Computed values

[r2SCAN with the gap of HSE06, with independent particles] TiMo(PO4)3 (Cc, monoclinic), gap: HSE06, wavelength: 1266, pitch: 570, height: 632: film's refractive index n at 1266 nm = 1.94, film's extinction coefficient k at 1266 nm = 0.00
[HSEsol] wurtzite BeO (P63mc): theoretical band gap = 9.68 eV; vs experimental value: band gap 10.6 eV (wurtzite)
[DFT (r2SCAN)] Hf2Zr3N4 (C2/m): volume = 13.2 Å³/atom
[DFT (r2SCAN)] LiHg3 (P63/mmc), (30-31) surface: surface energy = 0.38 J/m2
[hybrid DFT (HSE06)] K2CaP2O6 (R-3m, rhombohedral): theoretical band gap = 6.26 eV
[DD-RSH-CAM with spin-orbit coupling] CuAl3P2Se2 (P-4m2): theoretical excess of the least direct gap over the band gap by DD-RSH-CAM = 0.00 eV
[DFT (r2SCAN)] wolframite-type ScTaO4: theoretical band gap = 4.64 eV
[DFT (r2SCAN)] Ca4Os6O19 (I23): density = 7.17 g/cm³, energy above competing phases = 15 meV/atom, cohesive energy = 5.61 eV/atom